## antifluorite beryllium carbide, under biaxial strain of -1.5% in the (001) plane
MS2 results
theoretical Eg^dir: 4.602 eV

## trigonal CaScSiH [#156], fixed CaAlSiH cell
DFT (PBE) results
theoretical bandgap energy: 0.5 eV

## cubic YAg2Sn [#225], fixed YPd2Sn cell
DFT (PBEsol) results
electronic DOS in a window of about ±0.2 eV centered on the Fermi energy: 0.295 states/eV per atom

## D022 TiAl3 [I4/mmm]
EAM (force field) results
remark: doubtful: it relaxed to a cell whose proportions differ from the given one's by over 8%; without LO-TO splitting
maximum zone-center phonon frequency (no LO-TO splitting): 386 1/cm

## AlB2-type ScB2 [P6/mmm]
PET-MAD-S 1.6 (machine-learned potential) results
E_f: -0.9 eV/atom
experiment: formation enthalpy -63.3 kcal/mol (298 K)

## sodium chloride
DFT (PBEsol) results
elastic constant C44: 12.12 GPa
Poisson's ratio from the Hill-averaged bulk and shear moduli: 0.254
longitudinal sound velocity vl (polycrystalline): 4.627 km s⁻¹
vt (polycrystal): 2.656 km s⁻¹
Debye temperature (elastic): 314.0 K
experiment: C44 12.65 GPa (NaCl structure, single crystal, 298 K, adiabatic, ultrasonic), Poisson's ratio 0.256 (300 K, isotropic, derived from measured elastic moduli), longitudinal speed of sound 4.63 km/s (298 K), transverse speed of sound 2.63 km/s (halite, isotropic polycrystal average), Debye temperature 306 K (from elastic constants, from Voigt-Reuss-Hill speeds of measured elastic constants)

## orthorhombic TiNbCu2 [#47], fixed TiMoCu2 cell
WC results
electronic DOS in a window of about ±0.2 eV centered on the Fermi energy: 0.841 states/eV per atom
average electron speed at the Fermi level: 4.202 10⁵ m/s

## tetragonal AlB2N3 [#119]
revPBE results
average volume per atom: 7 Å³ per atom

## β-cristobalite silica [#122], under biaxial strain of +1% in the (001) plane
rSCAN results
effective mass of electrons: 0.55 m0
experiment: SiO2 (amorphous): electron mass 0.5 m_e (film, tunnelling effective mass, thermally grown thin oxide, Fowler-Nordheim tunnelling)

## rhombohedral TiVMoC2 [#160]
DFT (r2SCAN) results
remark: without LO-TO splitting
maximum zone-center phonon frequency (no LO-TO splitting): 683 1/cm

## CuAu-ordered GaAlN2
DFT (PBEsol) results
theoretical Eg^dir: 2.800 eV

## fluorite-type strontium chloride, at 1.5 GPa
PBE0@PBE results
theoretical bandgap energy: 7.6 eV
experiment: SrCl2 (Fm-3m) at ambient pressure: band gap 7.5 eV

## hexagonal NaSrP [#189]
DFT (r2SCAN) results
remark: doubtful: it includes the strain energy of another functional's geometry
E_f: -1.0 eV/atom

## AlB2-type magnesium diboride [#191], at 5 GPa
DFT (PBEsol) results
dilatation ΔV/V: -3.143 %

## O3-NaRhO2
MS2 results
effective mass of electrons: 0.83 m0

## Na [Im-3m], +4.5% shear strain between [110] and [001]
RPBE results
electronic DOS in a window of about ±0.2 eV centered on the Fermi energy: 0.448 states/eV per atom
average electron speed at the Fermi level: 11.20 10⁵ m/s
ħω_p (directional average): 6.052 eV
orientation-averaged ρλ product: 14.46 10⁻¹⁶ Ω m²
total energy per atom referenced to zero strain: 1.389 meV/atom
shear stress τ: 0.253 GPa
experiment: unstrained Na (bcc, Im-3m): plasma energy 5.71 eV (optical)